| crystal | symmetry | system | method | remark | result | lab value |
|---|---|---|---|---|---|---|
| orthorhombic GeS | Imma, orthorhombic | under an applied pressure of 3 GPa | rev-vdW-DF2 | - | near-Fermi-level density of states (DOS, window half-width ≈ 0.2 eV) 0.060 states/eV per atom | - |
| tetragonal Ba2ScTaO6 | P4/mmm, tetragonal | -1.5% uniaxial strain parallel to [001] | DFT (PBEsol) | - | computed smallest direct gap 1.101 eV | unstrained Ba2ScTaO6 (Fm-3m): band gap = 4.66 eV (powder, diffuse reflectance) |
| cubic Pt7Ni | Fm-3m, cubic | -3% uniaxial deformation along [111], cell otherwise fixed | HSE06 hybrid DFT | - | net magnetic moment μ 0.45 Bohr magnetons per atom | - |
| GePb4C4Sn | I-4 | - | DFT (PBEsol) | - | second-order elastic constant C44 67.05 GPa; VRH Poisson's ratio 0.248; longitudinal sound velocity vl (polycrystalline) 4.132 km s⁻¹; polycrystalline transverse sound velocity 2.390 km s⁻¹; Debye characteristic temperature from elastic data 291.5 K | - |
| triclinic C20H10N2 | P-1, triclinic | under an applied pressure of 6 GPa | SCC-DFTB+LJ (tight binding) | doubtful | effective mass of electrons 7.07 m0 | - |
| rhombohedral La2GeCl2 | R-3m, rhombohedral | under biaxial strain of +2.4% in the (0001) plane | HSE06+D3 | - | unit cell dimension a 4.461 Å; c 27.90 Å; density ρ 4.365 g/cm³; average distance from each atom to its closest neighbor 2.998 Å; minimum first-shell coordination distance d_min of La 2.978 Å; maximum distance from La to its first-shell neighbors 3.078 Å | - |
| Mg2AsP7 | P1 | -3% uniaxial strain along [001], other dimensions held | TPSS | - | computed smallest direct gap 0.546 eV | - |
| C17H10N5O8Se4 | P-1 | - | r2SCAN+D3(BJ) | - | heat of formation -0.10 eV per atom | - |
| tetragonal BaZnAsF | P4/nmm, tetragonal | - | r2SCAN meta-GGA | - | density ρ 5.753 g/cm³; average distance from each atom to its closest neighbor 2.607 Å; unit cell dimension a 4.232 Å; c 9.559 Å; average Zn-site bond length (8 nearest neighbors) 2.788 Å | a = 4.238, c = 9.528 Å (tetragonal ZrCuSiAs-type, 300 K, powder XRD) |
| monoclinic CaCoF5 | C2/m, monoclinic | under biaxial strain of -2% in the (001) plane | r2SCAN meta-GGA | - | highest spin magnetic moment among all atomic sites 3.215 μ_B; total energy per atom referenced to zero strain 10.15 meV per atom; mean in-plane stress (negative in compression) -5.163 GPa | - |
| Ca2MnN3 | P-1 | - | BEEF-vdW | doubtful: it includes the strain energy of another functional's geometry | heat of formation -0.83 eV per atom | - |
| triclinic C4H5N3O2 | P1, triclinic | under an applied pressure of 3 GPa | rVV10 | doubtful: it relaxed to a cell whose proportions differ from the given one's by over 8% | lowest q = 0 optical phonon frequency ν_opt (minus sign if imaginary) 111.2 cm^-1 | - |
| orthorhombic Co7Pd | Imm2, orthorhombic | - | EAM (force field) | - | Voigt–Reuss–Hill shear modulus 59.32 GPa; modulus of elasticity (Hill average) 160.8 GPa; VRH Poisson's ratio 0.355; longitudinal sound velocity vl (polycrystalline) 5.351 km s⁻¹; polycrystalline transverse sound velocity 2.536 km s⁻¹; Debye characteristic temperature from elastic data 374.4 K | - |
| orthorhombic PbSi4C7 | Amm2, orthorhombic | - | rev-vdW-DF2 | doubtful | near-Fermi-level density of states (DOS, window half-width ≈ 0.4 eV) 0.307 states/eV per atom | - |
| hexagonal Co4AgNi | P-6m2, hexagonal | - | MS-B86bl | - | net magnetic moment μ 1.28 Bohr magnetons per atom | - |
| trirutile-type MgTa2O6 | - | - | DFT-LDA | - | hole conductivity effective mass (directional harmonic mean) 1.984 m0 | - |
| LaAuZn | Pnma | on the lattice of CaAuZn | r2SCAN meta-GGA | - | near-Fermi-level density of states (DOS, window half-width ≈ 0.4 eV) 0.614 states/eV per atom | - |
| monoclinic LiSc2OsO6 | P2_1/c, monoclinic | under biaxial strain of +1% in the (001) plane | DFT (PBEsol) | - | net magnetic moment μ 0.30 Bohr magnetons per atom | - |
| Bi2S3 | P31c | -0.8% biaxial strain in the (0001) plane | MGGAC | - | computed smallest direct gap 1.750 eV | Bi2S3 (Pnma): smallest direct gap = 1.7 eV (electrodeposited film) |
| triclinic C10CdMn2O10 | P-1, triclinic | - | vdW-DF-C09 | - | heat of formation -0.69 eV per atom | - |
| B2 CaCd | - | - | DFT-LDA | - | mean atomic volume 24.9 Å³ per atom | - |
| rhombohedral InNiF6 | R-3, rhombohedral | magnetic ordering: ferromagnetic | DFT-LDA | - | net magnetic moment μ 0.13 Bohr magnetons per atom | - |
| hexagonal GaTe | - | - | HSE06+D3(BJ) | - | computed bandgap energy 0.90 eV | GaTe (P63/mmc): smallest direct gap = 1.45 eV (film, optical transmission) |
| trigonal NbMoSnC | P-3m1, trigonal | - | r2SCAN meta-GGA | - | density ρ 8.672 g/cm³; average distance from each atom to its closest neighbor 2.352 Å; unit cell dimension a 3.219 Å; c 13.64 Å; average Sn-site bond length (12 nearest neighbors) 3.085 Å | - |